Computed values

gamma-FeLiO2 was studied in r2SCAN+U, where its pressure derivative of the band gap equals -10.6 meV/GPa, its calculated band gap volume deformation potential equals 1.37 eV, its calculated direct band gap deformation potential ∂Eg,dir/∂ln V equals 0.93 eV, its normalized volume derivative of the magnetic moment, (V/M)(dM/dV) equals 0.07 and its bulk modulus −V(∂P/∂V) equals 129 GPa. When FeLiO2 (disordered rock salt, Fm-3m) is measured, the bulk modulus is 152.8 GPa (300 K, synchrotron powder XRD).
orthorhombic Ag4Ca3Si4 (space group Immm, no. 71) was studied in DFT-r2SCAN, where its K0 equals 69 GPa.